{"formula": "orthorhombic PuRuB₄", "sg": "Cmmm", "case": "substitutional W impurity at the Pu site (WPu), 1 of 4 replaced", "xc": "HISS", "remark": "not the ground state", "density of states within about 0.4 eV of the Fermi level [states/eV per atom]": 0.171, "spin polarisation near the Fermi level [%]": -13.52, "net spin moment of the cell [μB]": 13.42, "largest spin moment on one atom [μB]": 4.386}
{"formula": "orthorhombic Mg₂SnSiN₄", "sg": "P222₁", "xc": "HSE06", "energy of formation [eV/atom]": -0.74}
{"formula": "tetragonal Ba₅SrMg₄", "sg": "P4/mmm", "case": "substitutional Sn impurity at the Mg site (SnMg) (site 1 of 2), 1 of 16 replaced", "xc": "r2SCAN", "remark": "doubtful", "lattice constant c [Å]": 23.84}
{"formula": "Sc6CuTe2", "sg": "P-62m", "xc": "MACE-MPA-0 (machine-learned potential)", "shear modulus (Hill average) [GPa]": 33.90, "Young's modulus (Hill average) [GPa]": 87.00, "elastic constant C11 [GPa]": 101.4, "elastic constant C12 [GPa]": 49.36, "elastic constant C13 [GPa]": 48.86, "elastic constant C33 [GPa]": 104.9}
{"formula": "tetragonal Mn₃Co₅Ni₂", "sg": "P4/mmm", "xc": "PBEsol+DMFT", "remark": "not the ground state", "largest lasting moment of a d shell in the paramagnet [μB]": 2.354, "largest instantaneous moment of a d shell [μB]": 2.892}
{"formula": "Cd8S4SeTe3", "sg": "P1", "case": "neutral S interstitial, 32-atom cell", "xc": "r2SCAN", "largest shift of a host atom [Å]": 1.187}
{"formula": "Be2ZnSe3", "sg": "Cc", "case": "(010) surface, 16.9 Å film", "xc": "HSE06", "calculated band gap [eV]": 3.39}
{"formula": "NbIrCo2", "sg": "P4/mmm", "xc": "PBEsol", "density of states within about 0.4 eV of the Fermi level [states/eV per atom]": 0.886}
{"formula": "Cu2AlBS4", "sg": "I-4", "case": "(100) surface, 7.6 Å film", "xc": "HSE06", "calculated smallest direct gap [eV]": 2.285}
{"formula": "orthorhombic TaMn₂Cr₃", "sg": "Amm2", "xc": "PBEsol", "mean distance from Mn to its 8 nearest neighbours [Å]": 2.504}
{"formula": "tetragonal WRu₃Si₂", "sg": "P4/mmm", "xc": "HSE06", "remark": "doubtful: it includes the strain energy of another functional's geometry", "energy of formation [eV/atom]": -0.60}
{"formula": "triclinic InGa₃PSb₃", "sg": "P1", "case": "(010)-oriented surface, 8.5 Å thick", "xc": "PBEsol", "calculated band gap [eV]": 0.74}
{"formula": "orthorhombic Rb₂Pt₃Se₄", "sg": "Fmmm", "case": "substitutional Cl impurity at the Se site (ClSe), with 25% chlorine", "xc": "r2SCAN", "mean distance from the doped site to its 3 nearest neighbours [Å]": 3.066, "change in volume per atom [%]": -4.569}
{"formula": "monoclinic Fe₃Ge₂", "sg": "C2/m", "case": "substitutional Os impurity at the Fe site (OsFe), 1 of 18 replaced", "xc": "r2SCAN", "lattice constant a [Å]": 8.718, "lattice constant b [Å]": 5.057, "lattice constant c [Å]": 6.952, "mean distance from the doped site to its 11 nearest neighbours [Å]": 2.592, "change in volume per atom [%]": 1.422}
{"formula": "skippenite (Bi₂Se₂Te)", "sg": "R3̄m", "xc": "DD-r2SCANH", "calculated widest gap near the Fermi level [eV]": 1.255, "calculated gap between filled and empty levels [eV]": 1.255, "experiment": "Bi2Se2Te (alloy, R-3m): band gap 0.25 eV (ARPES at 10-80 K)"}
{"formula": "Sr3Fe2O4Cl2", "sg": "I4/mmm", "case": "neutral Sr vacancy (8-fold site), 33-atom cell, from the pure elements", "xc": "r2SCAN", "defect formation energy [eV]": 4.20}